Calculated properties

- monoclinic Ta2Nb3WC6(100) surface in No. 12, 4.7 Å thick film: DFT-r2SCAN calculated band gap 0.00 eV
- tetragonal WB(110) surface, 4.4 Å thick film: DFT-PBEsol calculated band gap 0.00 eV [measured: bulk WB (I41/amd): band gap 0 eV (a metal, no gap)]
- rock-salt LuS in Fm-3m, (001) surface, 10.6 Å film: DFT-PBE density of states within about 0.2 eV of the Fermi level 0.452 states/eV per atom
- MoReS4 in Cc, sheet, 2 layers: rev-vdW-DF2 work function 4.60 eV